DFT results

Within PBEsol+DMFT, a substitutional palladium impurity at the tantalum site in M-type YTaO4 (1 in every 4 substituted) is found to have a maximum PM-phase persistent d-shell moment of 0.389 μB and a largest instantaneous d-electron local moment of 1.256 μB.
Within AM05, a substitutional cobalt impurity at the gold site (site 4 of 4) in tetragonal Au9CuIn2 (space group No. 123) (1 in every 18 substituted) (remark: doubtful) is found to have a total spin moment per cell of 1.424 μB.
The (110) surface of Hf5In3 (space group P4/mmm) (8.7 Å film) was studied in BLYP (remark: doubtful: it includes the strain energy of another functional's geometry), where its E_surf equals 1.13 J m-2.
Within r²SCAN+D3(BJ)+SOC, the monoclinic W3Mo2Ge2Si8 (110) surface (space group No. 12) (film thickness 7.8 Å) is found to have an E_surf of 2.85 J m-2.
trigonal MgLaNi2P2 (space group No. 164) was studied in PBEsol+DMFT, where its maximum PM-phase persistent d-shell moment equals 0.070 μB, its largest instantaneous d-electron local moment equals 0.950 μB and its mass enhancement factor equals 1.220.
Within HSE06 hybrid DFT, a substitutional lutetium impurity at the cadmium site in NaCl-type CdS (3.7% Lu doping) is found to have a calculated width of the largest electronic gap close to EF of 1.300 eV and a calculated energy separation between the highest filled and lowest empty states of 0.000 eV. When undoped CdS (P63mc) is measured, the band gap is 2.42 eV.
the tetragonal HfGaAl (001) surface (space group No. 129) (film thickness 20.9 Å) was studied in DFT (PBEsol), where its DOS within ~0.2 eV of EF equals 0.468 states/eV per atom.
Within r²SCAN+D3(BJ), a substitutional indium impurity at the strontium site in cubic double perovskite Sr2AlNbO6 (1 in every 8 substituted) is found to have a calculated width of the largest electronic gap close to EF of 1.436 eV and a calculated energy separation between the highest filled and lowest empty states of 0.436 eV.
Within SevenNet-l3i5 (machine-learned potential), TaGaOBr2Cl2 (space group P1) (remark: doubtful: it includes the strain energy of another functional's geometry) is found to have a formation enthalpy of -1.39 eV/atom.
Within r²SCAN+D3(BJ)-ATM, N substituting for C (site 2 of 3) in GeSi5C5Sn (space group P3) (1 in 30) (remark: doubtful: it includes the strain energy of another functional's geometry) is found to have a substitution energy of 0.54 eV.
Within HSE06 hybrid DFT, the (001) surface of AlP (space group P42/mnm) (11.7 Å film) is found to have an E_surf of 0.92 J m-2.
A neutral Se vacancy (6-fold site) in Sn3Se4 (space group R-3m) (28-atom cell) was studied in HSE06 hybrid DFT, where its DOS within ~0.4 eV of EF equals 0.363 states/eV per atom.
Within DFT (PBEsol), orthorhombic Ti2TaAlIr4Co8 (space group No. 42) is found to have a formation enthalpy of -0.40 eV/atom.
Within BEEF-vdW, monoclinic ZrNi2Te3 (space group No. 11) is found to have a formation enthalpy of -0.53 eV/atom.
A neutral vacancy on the strontium sublattice in tetragonal SrMg2Rh2 (space group No. 127) (30-site supercell) was studied in DFT-LDA, where its DOS within ~0.4 eV of EF equals 0.763 states/eV per atom.
Within DFT-LDA, a two-dimensional structure of As2O3 is found to have a CBM depth below vacuum of 2.59 eV.
A substitutional gold impurity at the aluminum site (site 2 of 2) in D022 VAl3 (1 in every 27 substituted) was studied in r2SCAN meta-GGA, where its substitution energy equals 0.22 eV.
Within MS0, a neutral tin-on-lead antisite defect (site 3 of 4) in monoclinic Pb4Sn3S7 (space group No. 8) (42 atoms per supercell, pure elements as reference) (remark: doubtful: it includes the strain energy of another functional's geometry) is found to have an energy of formation of 0.36 eV.
Within DFT (PBEsol), the monoclinic AuAgSn2 (010) surface (space group No. 11) (film thickness 4.3 Å) (remark: doubtful: the k-mesh, or the interpolation on it, may be too coarse) is found to have an E_vac − EF of 4.41 eV.
A substitutional sulfur impurity at the bromine site (next to 2 Ge and 1 Mn) in monoclinic Mn2GeBr6 (space group No. 12) (1 in every 24 substituted) was studied in PBE0-1/3, where its calculated width of the largest electronic gap close to EF equals 2.826 eV, its calculated energy separation between the highest filled and lowest empty states equals 2.125 eV, its total spin moment per cell equals 39 μB and its maximum local spin moment equals 4.594 μB.
A two-dimensional structure of HfSeHBr was studied in WC (remark: doubtful), where its ionization energy equals 6.10 eV.
Within r2SCAN meta-GGA, a neutral H interstitial in Y2RhPt5 (space group Pbam) (32-atom cell, from the pure elements) is found to have an energy of formation of -0.18 eV.
The (100) surface of Na4InBr5 (space group I4/m) (19.2 Å film) was studied in HSE06 hybrid DFT, where its calculated energy band gap equals 3.04 eV.
monoclinic LaYBiSc3O9 (space group No. 8) was studied in SevenNet-0+D3(BJ) (machine-learned potential), where its cell volume per atom equals 13.2 Å³ per atom.
Within HSE06 hybrid DFT, the (110) surface of MnGa2O4 (space group C2/m) (14.3 Å film) (remark: not the ground state) is found to have a magnetic moment per atom of 0.71 Bohr magnetons per atom.
Within AM05, a neutral vacancy on the arsenic sublattice (site 4 of 4) in monoclinic In3Al3As4Sb2 (space group No. 8) (36 atoms per supercell, pure elements as reference) (remark: doubtful: it includes the strain energy of another functional's geometry) is found to have an energy of formation of 2.46 eV.
A neutral vacancy on the aluminum sublattice (14-fold site) in tetragonal Rh2NiAl3 (space group No. 123) (24-site supercell) was studied in DFT (PBEsol), where its DOS within ~0.4 eV of EF equals 0.331 states/eV per atom.
Within BEEF-vdW, monoclinic TiAgIn (space group No. 12) is found to have a DOS within ~0.2 eV of EF of 0.720 states/eV per atom, a spin polarization ratio near the Fermi energy of -27.24 % and a maximum local spin moment of 0.512 μB.
Within r²SCAN+SOC, the tetragonal Rh4Pt5Zn (110) surface (space group No. 123) (film thickness 7.7 Å) is found to have a DOS within ~0.2 eV of EF of 1.427 states/eV per atom.
the hexagonal Ti4AlSiC2 (11-20) surface (space group No. 187) (film thickness 7.6 Å) was studied in DFT (PBEsol), where its DOS within ~0.2 eV of EF equals 0.604 states/eV per atom.
Within HSE06 hybrid DFT, a neutral hydrogen interstitial in trigonal NaAcFeH6 (space group No. 156) (27 atoms per supercell, pure elements as reference) (remark: doubtful: it includes the strain energy of another functional's geometry) is found to have an energy of formation of 1.48 eV.
Within r²SCAN+D3(BJ)-ATM+SOC, a neutral molybdenum-on-tungsten antisite defect (next to 6 Ag, 2 Ir and 4 W) in orthorhombic WMoIrAg (space group No. 25) (32-site supercell) is found to have a DOS within ~0.4 eV of EF of 0.711 states/eV per atom.